Calculated properties

Formula, Space group, Method, Remark, Volume [A^3/atom], measured
Zn2SiO4, Pbam, r2SCAN, -, 9.1, Zn2SiO4 (R-3): volume = 12.52 Å³/atom (diffraction)
Fe, Fm-3m, PET-MAD-S 1.6 (machine-learned potential), -, 9.8, "Fe (Im-3m): volume = 11.64 Å³/atom (10 K, diffraction)"
ordered ZnS0.4Se0.2Te0.4, Imm2, PBE, -, 24.3, -
FeMnNi, Pmmm, PBEsol, doubtful, 10.4, -
ordered Hg0.5Cd0.5S0.5Te0.5, P3m1, PBEsol, -, 29.7, -
2H-SSeW, -, r²SCAN+D3(BJ), -, 19.2, -
Bi2Pt2ScY, P-4m2, r2SCAN, -, 23.9, -
LiInTaNbN4, F222, PBE, -, 11.0, -
CCrN3Ti3, Cm, PBEsol, -, 9.2, -
3R-MoS2, R3m, PBE+D3(BJ), -, 17.2, volume = 17.61 Å³/atom (diffraction)
CrMo3N6Ti2, P-31m, PBE, -, 9.6, -
GaS, R-3m, PBE+D3(BJ), -, 21.5, GaS (P63/mmc): volume = 21.57 Å³/atom (diffraction)
antifluorite Li2Se, -, WC, -, 18.0, volume = 18.05 Å³/atom (diffraction)
zinc-blende AgI, -, PBE, -, 36.6, volume = 34.31 Å³/atom (diffraction)
GeLaPt, I41md, PBEsol, -, 22.4, -
Cu3Au-type NaPb3, -, r2SCAN, -, 29.3, volume = 29.13 Å³/atom (diffraction)
CoOPtSe, R3m, PBEsol, -, 13.5, -
ordered GeS0.5Se0.5, Pmc21, rev-vdW-DF2, -, 22.3, -
CuMg2O4Zn, Pm, PBEsol, -, 12.2, -
GeSi3TaW, P4mm, MACE-MPA-0 (machine-learned potential), -, 14.4, -
HfMoO5, Pm, PBE, -, 13.9, -
CHfMoN, P3m1, PBEsol, -, 10.9, -
TiGe2O6, C2, PBEsol, -, 15.2, -
Bi2SSe2, P2/m, PET-OMat-S+D3(BJ) (machine-learned potential), -, 27.5, -